Calculated properties

AuInCl4 [C2/m], at 0.5 GPa | PET-OMat-S+D3(BJ) (machine-learned potential) | volume per atom: 25 Å3/atom
Ti2ZrPb3O9 [Pm], uniaxial strain ε = -1.5% along [010] | GGA-PBEsol | volume per atom: 13 Å3/atom
rutile (TiO2), external pressure of 10 GPa | GGA-PBE | calculated VBM–CBM gap: 1.9 eV [measured: TiO2 (rutile, P42/mnm) at ambient pressure: band gap 3.1 eV (nominal reported gap)]
CaF2-type Al2Pt, under biaxial strain of +2% in the (001) plane | PBEsol+SOC | calculated VBM–CBM gap: 0.0 eV [measured: unstrained Al2Pt (Fm-3m): band gap 0 eV (a metal, no gap)]
NiS [Fm-3m] | PET-OMat-S (machine-learned potential) | Voigt–Reuss–Hill shear modulus: 41.42 GPa | VRH Young's modulus: 111.4 GPa | elastic stiffness c11: 234.5 GPa | elastic stiffness c12: 61.74 GPa | elastic stiffness c44: 24.08 GPa | Poisson's ratio (Hill): 0.344
ZnCo3F8 [P2/m], uniaxial strain ε = +1.5% along [010] | GGA-PBEsol | net magnetization: 0.8 μ_B/atom
Mn2K2Rb4O5 [P42/mnm] | PBE+U | volume per atom: 24 Å3/atom
VTl3Se4 [I-43m] | GGA-PBE | calculated VBM–CBM gap: 1.6 eV
NaSb [P63/mmc], NiAs-type starting geometry | PBEsol+D3(BJ) | DOS within ~0.2 eV of EF: 0.531 states/eV per atom
MoHfN2 [P-3m1], under biaxial strain of -1.6% in the (10-10) plane | GGA-PBE (remark: doubtful: the k-mesh, or the interpolation on it, may be too coarse) | DOS within ~0.2 eV of EF: 0.295 states/eV per atom | average Fermi velocity: 3.368 10⁵ m/s
Ga6Al2NP7 [Pm] | rSCAN | calculated VBM–CBM gap: 1.0 eV
2H-SnS2, under biaxial strain of +1.6% in the (0001) plane | PBE+D3(BJ) (remark: without LO-TO splitting) | highest phonon wavenumber at q = 0 (without LO–TO splitting): 321 cm-1 [measured: unstrained SnS2 (P-3m1): highest zone-centre phonon 339 cm⁻¹ (single crystal, room-temperature far-infrared reflectivity)]
Zr5C2N3 [R-3m] | LDA | E_form: -1.8 eV/atom
luzonite AlGa3As4 | PET-OMAD-S (machine-learned potential) | volume per atom: 23 Å3/atom
Sn3MnCsO8 [Pc] | PBE+U | calculated gap between occupied and unoccupied bands at the sampled k-points (may overestimate the band gap, reported as 0 below 0.1 eV): 0.78 eV
FePtNi6 [P4/mmm] | GGA-PBE | net magnetization: 0.9 μ_B/atom
Cs2ZrI6 [Fm-3m], +0.8% biaxial strain in the (001) plane | LDA | E_strain: 0.378 meV/atom | average in-plane stress (tensile positive): 0.173 GPa
B2 RbCl | GGA-PBE | volume per atom: 32 Å3/atom [measured: RbCl (Fm-3m): volume 35.63 Å³/atom (diffraction)]
MoFeBa2O6 [P4/mmm] | GGA-PBEsol | DOS within ~0.2 eV of EF: 0.275 states/eV per atom | degree of spin polarisation around EF: -32.31 % | maximum spin magnetic moment on a single atom: 3.350 μ_B [measured: MoFeBa2O6 (Fm-3m): ordered moment 4.1 μB (for Fe, give or take 0.1, at 10 K, by neutron diffraction, on a powder)]
zinc-blende CdS [F-43m], +1.5% strain along [111], no Poisson relaxation | GGA-PBE | E_strain: 1.354 meV/atom | longitudinal stress in uniaxial tension (+) or compression (−): 1.319 GPa
CrAgS2 [R3m], under biaxial strain of -1% in the (0001) plane | GGA-PBEsol | net magnetization: 0.8 μ_B/atom
Cu4Ni3 [I4/mmm], external pressure of 8 GPa | GGA-PBEsol | net magnetization: 0.1 μ_B/atom
NiAs-type MnSe [P63/mmc], under biaxial strain of +2% in the (0001) plane | GGA-PBE | lowest zone-center optical phonon frequency (negative if imaginary): 71.94 cm-1
SnGe3 [P-3m1], -1.6% biaxial strain in the (0001) plane | GGA-PBEsol | cell parameter a: 4.095 Å | c: 13.80 Å | ρ: 5.577 g/cc | average nearest-neighbor distance: 2.492 Å | shortest Ge nearest-neighbour distance: 2.456 Å | d_max from Ge to its first coordination shell: 2.575 Å
Ge2TiSnO6 [I4mm], external pressure of 6 GPa | PW91+U | volume per atom: 13 Å3/atom
matlockite PbFCl | LAK | volume per atom: 21 Å3/atom [measured: volume 20.40 Å³/atom (diffraction)]
AlB2N3 [Cmcm], external pressure of 4 GPa | HSE06@PBE | calculated lowest direct bandgap: 4.307 eV
GeScSbSe2Te2 [I-4m2], -2.4% uniaxial strain along [001] | GGA-PBE | volume per atom: 28 Å3/atom
TiZrN2 [P-6m2], under biaxial strain of -0.75% in the (0001) plane | LDA | DOS within ~0.2 eV of EF: 0.274 states/eV per atom | E_strain: 2.442 meV/atom | average in-plane stress (tensile positive): -4.915 GPa
Mo3NbC2N2 [P3m1], uniaxial strain ε = +0.8% along [11-20] | GGA-PBEsol | mean transverse normal strain: -0.172 %
BaAg2SnSe4 [I222], -3% uniaxial strain along [001] | r²SCAN+rVV10 | calculated lowest direct bandgap: 0.693 eV
wurtzite LiF, under biaxial strain of +2% in the (11-20) plane | WC | volume per atom: 11 Å3/atom [measured: unstrained LiF (Fm-3m): volume 8.17 Å³/atom (diffraction)]